Ti₂AgB₂ (titanium silver boride) (Cmmm, No. 65) was studied in PBEsol (remark: without LO-TO splitting), where its ω_max(Γ) equals 878 cm⁻¹.
magnesium hafnate (MgHfO₃) (Cmcm, No. 63) was studied in MACE-MPA-0 (machine-learned potential) (remark: without LO-TO splitting), where its ω_max(Γ) equals 683 cm⁻¹.
Ca₂RhSi (calcium rhodium silicide) (Amm2, No. 38) was studied in PET-OMAD-S (machine-learned potential), where its frequency of the lowest Γ-point optical mode (negative values denote imaginary frequencies) equals 111.9 cm⁻¹.
Within HSEsol, ZrCuGeSi (P4/nmm, No. 129) is found to have a volume per atom of 15.6 Å^3/atom.
Within r2SCAN, intermetallic Mg₂Y₃Sc (P4/mmm, No. 123) is found to have a mean density of states in a window of roughly ±0.2 eV centred on EF of 1.368 states/eV per atom.
Within r2SCAN, TiFe2Co2Au (Imm2) (remark: doubtful) is found to have a volumetric mass density of 10.06 g/cm^3, an average nearest-neighbor distance of 2.520 Å, a lattice constant a of 4.812 Å, a unit cell dimension b of 4.823 Å, a c-axis lattice parameter of 6.752 Å and an average distance between Co and its 6 nearest neighbours of 2.401 Å.
In4Ga3P7 (R3m) was studied in PBEsol, where its harmonic average of the effective mass of holes over crystal directions equals 0.159 m0, its isotropic shear modulus μ (Hill approximation) equals 38.20 GPa, its E_VRH equals 97.43 GPa, its c11 equals 127.8 GPa and its c12 equals 45.21 GPa.
AgCdHgGaTe₄ (I-4, No. 82) was studied in r2SCAN, where its harmonic average of the effective mass of holes over crystal directions equals 0.153 m0, its ω_max(Γ) of the simulation cell equals 192.9 cm⁻¹ and its mixing energy relative to AgCd₂GaTe₄ and AgHg₂GaTe₄ in the I-42m structure equals 1.055 meV/atom.
Within HISS, RbK₂InCl₄ (rubidium potassium indium chloride) (P2/m, No. 10) is found to have a calculated direct gap Eg,dir of 4.694 eV.
SnVS₃Se (P3m1, No. 156) was studied in HSE06+D3(BJ), where its net spin moment equals 0.20 μB per atom.
intermetallic CaLiSn (I4/mmm, No. 139) was studied in PBEsol (remark: without LO-TO splitting), where its ω_max(Γ) equals 399 cm⁻¹.
Within r2SCAN, BaMoSe₄ (barium molybdenum selenide) (I4₁/a, No. 88) is found to have a volume per atom of 32.5 Å^3/atom.
potassium tungstate (K₂WO₄) (Fd-3m, No. 227) was studied in r2SCAN (remark: without LO-TO splitting), where its ω_max(Γ) equals 934 cm⁻¹. Experimentally, K2WO4 (C2/m) has a highest zone-centre phonon of 927 cm⁻¹ (powder, Raman spectroscopy).
Within SevenNet-0 (machine-learned potential), Li₂SnGeSe₃S (Cm, No. 8) (+0.8% (100) biaxial strain) is found to have a volume per atom of 24.7 Å^3/atom.
BaGeN₂ (P4/nmm, No. 129) was studied in optB88-vdW, where its formation energy per atom equals -0.62 eV atom⁻¹.
Ge3Si3C2 (Pmm2) (at 3 GPa) was studied in GFN1-xTB (tight binding) (remark: without LO-TO splitting), where its ω_max(Γ) equals 532 cm⁻¹.